Simulation summary

ordered Sn0.25Ge0.75O2 (P2, #3), [001] axis strained uniaxially by -2% | optB88-vdW (remark: doubtful) | hole mass (harmonic mean over directions): 0.825 m_e
CrFe3O6 (R3) | PBE | volume: 10.0 Å³/atom
ordered Zr0.5Ti0.5O2 (Cmmm, #65), +3% shear, axes [100] and [010] | PBEsol | theoretical band gap: 2.13 eV; vs experiment: unstrained Zr0.5Ti0.5O2 (alloy, Pbcn): band gap 3.65 eV (diffuse reflectance at room temperature)
Ca2CdGe (Fmmm), +1% uniaxial strain along [001] | PBE | lattice constant a: 7.929 Å | lattice constant b: 10.16 Å | lattice constant c: 10.30 Å | density: 4.245 g/cm³ | mean distance to the nearest neighbour: 3.188 Å | shortest distance from Ge to its first shell of neighbours: 3.206 Å
SnCu3CdSiO8 (R3m, #160), -3% (0001) biaxial strain | PBE | net moment: 0.21 μB/atom
Cd2SSe (P-6m2) | PBEsol (remark: without LO-TO splitting) | top optical phonon: 212 cm-1
Pt3Au (Pm-3m) | r2SCAN | energy of formation: 0.05 eV/atom
CuPt-ordered GaP0.5As0.5 | HSE06@PBE | theoretical band gap: 1.80 eV; vs experiment: GaP0.5As0.5 (alloy, F-43m): band gap 2.0 eV (300 K)